Computed values

GGA-PBEsol run on In2GaAl3As6 [P-4m2] (remark: without LO-TO splitting) finished: highest optical phonon frequency at Γ = 368 cm-1
r2SCAN+SOC run on Mg4AlSn [P4/mmm] finished: electronic density of states near the Fermi level (within about 0.2 eV) = 0.335 states/eV per atom
r²SCAN run on Cu2CdSnSe3S [Cm] finished: average nearest-neighbor distance around Se (CN = 4) = 2.525 Å, average nearest-neighbor distance around S (CN = 4) = 2.396 Å
optB88-vdW run on Lu2SnSe [R-3m] (remark: doubtful: the cell isn't fully relaxed) finished: atomic volume = 25.7 A^3/atom
HISS run on ordered Na1.5Li0.5BeS2 [Cm] finished: computed VBM–CBM gap = 5.45 eV
r²SCAN run on Sr3Sc2O5Te [P4/mmm] finished: me* = 0.48 m_0
HISS run on ZrFe4Au [F-43m], -1.5% isotropic strain within the (001) plane finished: electronic density of states near the Fermi level (within about 0.2 eV) = 0.395 states/eV per atom, spin polarisation in the vicinity of the Fermi level = 13.71 %, largest on-site spin moment = 3.106 Bohr magnetons, strain-induced change in total energy = 4.130 meV/atom, average in-plane stress (tensile positive) = -3.361 GPa
GGA-PBEsol run on NbWB [Cmcm] (remark: doubtful) finished: intraband plasma frequency ωp (isotropic average) = 4.425 eV
r²SCAN run on Al4Se3S2 [C2/m] finished: ⟨dNN⟩ (Al site, 6-fold coordination) = 2.585 Å
HSEsol run on Ta2PtCu3 [R-3m], lattice fixed to that of Ta2PtAl3 finished: electronic density of states near the Fermi level (within about 0.2 eV) = 0.625 states/eV per atom
HISS run on SrCuSeF [P4/nmm], uniaxial [110] strain of -1% finished: computed VBM–CBM gap = 2.96 eV; vs experiment: SrCuSeF (P4/nmm): optical gap = 2.8 eV (at an unstated temperature, by optical transmission, on a film)
HSE run on KMg4SbBi2 [P4/mmm], +2.4% [001] uniaxial strain, lateral dimensions fixed finished: mean nearest-neighbor separation = 3.050 Å, shortest K–X distance (X in the first shell) = 4.033 Å, longest K–X distance (X = first-shell neighbor) = 4.742 Å
HSE run on PbGe3Sn2S2Se4 [Amm2] finished: computed VBM–CBM gap = 0.61 eV
LDA run on ScRuNiIn [F-43m] (remark: without LO-TO splitting) finished: highest optical phonon frequency at Γ = 244 cm-1
r²SCAN run on CoSn [P21/m], on the lattice of AuSn (remark: without LO-TO splitting) finished: highest optical phonon frequency at Γ = 251 cm-1
GGA-PBEsol run on NbPtGa [F-43m] finished: atomic volume = 18.0 A^3/atom
r²SCAN run on Lu3TaO7 [C2221], on the lattice of La3TaO7 (remark: without LO-TO splitting) finished: highest optical phonon frequency at Γ = 784 cm-1
r²SCAN run on Zn2GeO4 [I-42m], lattice fixed to that of Zn2SiO4 finished: minimum optical phonon frequency ω_min at the Γ point (imaginary modes negative) = 140.2 cm-1, mean clamped-ion dielectric constant = 3.382, direction-averaged n(0) = 1.839, refractive index difference ne − no = -0.002; vs experiment: unstrained Zn2GeO4 (R-3): refractive index = 1.769 (at 589 nm, middle principal value)
r²SCAN run on Hf3InN [Pm-3m] finished: atomic volume = 17.5 A^3/atom
Stillinger-Weber (force field) run on Cd4Hg2S3TeSe2 [Cm] (remark: without LO-TO splitting) finished: highest optical phonon frequency at Γ = 350 cm-1
TM run on Mn2N [P63/mmc], at 6 GPa finished: atomic volume = 8.5 A^3/atom
HSE run on B3 BeSe, -1.6% isotropic strain within the (110) plane finished: computed VBM–CBM gap = 3.32 eV; vs experiment: unstrained BeSe (F-43m): band gap = 4.2 eV
GGA-PBEsol run on BaMg2H6 [P4/mmm] finished: me* = 0.38 m_0
r²SCAN run on GeS2 [I-42d], pressurized to 6 GPa finished: relative change in volume ΔV/V0 = -16.40 %
r2SCAN+SOC run on Pt2AgS3 [P-3m1] (remark: doubtful) finished: me* = 0.16 m_0
r²SCAN run on SrSnO3 [Cmcm] finished: atomic volume = 13.2 A^3/atom; vs experiment: SrSnO3 (Pnma): volume = 13.13 Å³/atom (diffraction)
BEEF-vdW run on Ru2PdAl2 [Fmm2] finished: electronic density of states near the Fermi level (within about 0.4 eV) = 0.991 states/eV per atom
LDA run on chalcopyrite ZnGeAs2 [I-42d], +3.6% isotropic strain within the (001) plane (remark: without LO-TO splitting) finished: highest optical phonon frequency at Γ = 265 cm-1; vs experiment: unstrained ZnGeAs2 (I-42d): highest zone-centre phonon = 276 cm⁻¹ (room-temperature micro-Raman)
PET-OMAD-S (machine-learned potential) run on LaAg2 [I4/mmm] finished: elastic stiffness coefficient c11 = 65.32 GPa, elastic stiffness coefficient c12 = 69.35 GPa, elastic stiffness coefficient c13 = 62.66 GPa, elastic stiffness coefficient c33 = 103.7 GPa, elastic stiffness coefficient c44 = 30.16 GPa
HSE run on ordered In0.6Ga0.4P0.6As0.4 [Imm2], +2% isotropic strain within the (001) plane finished: computed VBM–CBM gap = 1.05 eV
HSE run on Ti3Pt2Al [P4/mmm] finished: computed VBM–CBM gap = 0.00 eV
MS1 run on FrNa2TaO4 [I-42m] finished: atomic volume = 18.8 A^3/atom